Simulation summary

ZrF4 in P2/c by rev-vdW-DF2 (remark: doubtful: it relaxed to a cell whose proportions differ from the given one's by over 8%) => computed direct gap Eg,dir 5.554 eV
Si-III, (001) in-plane biaxial strain of -2% by SCC-DFTB (tight binding) => volume per atom 18.0 Å³/atom; vs expt.: unstrained Si (Ia-3): volume 18.26 Å³/atom (diffraction)
InAu3Se2 in Pmma by DFT (PBEsol) (remark: doubtful: the average over energy may be far from the value at the Fermi level itself, and can even change the other way) => average DOS within approximately ±0.4 eV of the Fermi level 0.274 states/eV per atom
LiCuCoO2 in Pnma by r2SCAN meta-GGA => net magnetic moment μ 0.00 Bohr magnetons per atom
layered perovskite Sr2RuO4 in I4/mmm by DFT (PBE) => volume per atom 13.9 Å³/atom; vs expt.: volume 13.60 Å³/atom (diffraction)
BaSnP2O8 in P-3m1 by DFT (PBE) => computed direct gap Eg,dir 3.760 eV; vs expt.: BaSnP2O8 (C2/m): optical gap 3.65 eV (UV absorption edge, UV-Vis absorption)
AlBNP in P3m1 by rev-vdW-DF2 => heat of formation -0.40 eV/atom
TaIrO4 in P2_1/c by RPBE => volume per atom 11.8 Å³/atom
BZrN2Cl in I-4m2 by DFT (PBEsol) => lowest ω_opt(Γ) (< 0 if imaginary) 166.9 1/cm, ε∞ (isotropic average) 6.596, directionally averaged long-wavelength refractive index 2.568, extraordinary minus ordinary refractive index 0.030
ordered PtGe0.5Si0.5 in Cm by DFT (PBEsol) => average DOS within approximately ±0.4 eV of the Fermi level 0.246 states/eV per atom
Ti3Co3Ge2Si in P-6 by DFT (PBEsol) => a-axis length 6.029 Å, unit-cell parameter c 3.727 Å, calculated density 6.989 g/cm³, avg. NN distance rNN 2.396 Å, shortest Ge nearest-neighbour distance 2.360 Å, d_max from Ge to its first coordination shell 2.631 Å
In2AlN3 in P-3m1, +2.4% uniaxial strain along [11-20] by GLLB-SC (remark: doubtful) => harmonic average of the effective mass of holes over crystal directions 0.596 m_e
SnZnO2 in Cmc2_1 by HSE06 hybrid DFT => computed E_gap 1.59 eV
CoNi6Cu in P4/mmm, ε = +1.6% along [001], all other strain components zero by DFT (PBEsol) => net magnetic moment μ 0.68 Bohr magnetons per atom
Sr2HfZrO6 in P2_1/c by DFT-LDA (remark: doubtful) => harmonic average of the effective mass of holes over crystal directions 4.325 m_e
SbP2 in P2_1/m by PBE+D3(BJ) => volume per atom 19.7 Å³/atom